First-principles data

* Ca3NbSn2O9 (space group P-3m1): HISS volume 12.8 Å³/atom
* K4SiGeP4 (space group I222, no. 23): SevenNet-0 (machine-learned potential) volume 28.0 Å³/atom
* CoW (space group Pm-3m): PET-OMat-S (machine-learned potential) (remark: not the ground state) volume 13.6 Å³/atom
* Cd2HgSeTeS (space group C2, no. 5): DFT (r2SCAN) volume 29.7 Å³/atom
* hafnon (HfSiO4), (100) biaxial strain, ε = -1%: WC volume 10.6 Å³/atom; vs expt.: unstrained HfSiO4 (I41/amd): volume 10.73 Å³/atom (diffraction)
* Sc2SiGeSe6 (space group R3, no. 146): rVV10 volume 25.2 Å³/atom
* Hg2GeSiBi4 (space group I-4, no. 82): mBEEF volume 34.0 Å³/atom
* Cd4SSeTe2 (space group P3m1, no. 156): OFR2 volume 30.3 Å³/atom
* MnBeGeSiAs4 (space group I-4): hybrid DFT (HSE06) volume 21.4 Å³/atom
* BaSi2 (space group P4332, no. 212), (111) biaxial strain, ε = +1%: DFT (PBEsol) volume 25.0 Å³/atom; vs expt.: unstrained BaSi2 (P-3m1): volume 25.20 Å³/atom (diffraction)
* Pd2PtAu (space group P4/mmm, no. 123): N12 volume 15.5 Å³/atom
* BaScLiSSe2 (space group Cmcm, no. 63), (100) biaxial strain, ε = +2%: vdW-DF3-opt1 volume 23.4 Å³/atom
* ordered CdSe0.25Te0.75 (space group P4/mmm, no. 123): HISS volume 26.6 Å³/atom
* CdHgZn2Te2Se2 (space group P2, no. 3): AM05 volume 28.4 Å³/atom
* MoPt2Ni (space group P4/mmm, no. 123): DFT (r2SCAN) volume 14.1 Å³/atom
* wurtzite InP, (11-20) biaxial strain, ε = -0.8%: GFN1-xTB (tight binding) volume 26.5 Å³/atom; vs expt.: unstrained InP (F-43m): volume 25.27 Å³/atom (diffraction)
* Ti5In (space group P-62m, no. 189), (0001) biaxial strain, ε = +0.5%: hybrid DFT (HSE06) volume 17.8 Å³/atom
* Ti2Mo2C3N (space group Cmmm): DFT (r2SCAN) volume 10.2 Å³/atom
* La2AsO2 (space group I4/mmm, no. 139): DFT (r2SCAN) volume 21.5 Å³/atom
* Pb3CaTe4 (space group Cmmm): DFT (r2SCAN) volume 34.4 Å³/atom
* LaYCo (space group Immm, no. 71), +0.8% [100] uniaxial strain: DFT (PBEsol) volume 24.7 Å³/atom
* MgTiPdIn (space group P4mm, no. 99): AM05 volume 17.8 Å³/atom
* PdPtSb2 (space group P-3m1, no. 164): DFT (PBEsol) volume 20.4 Å³/atom
* AgCuGa2Te3S (space group Cm, no. 8), (001) biaxial strain, ε = +3%: DFT (LDA) volume 25.5 Å³/atom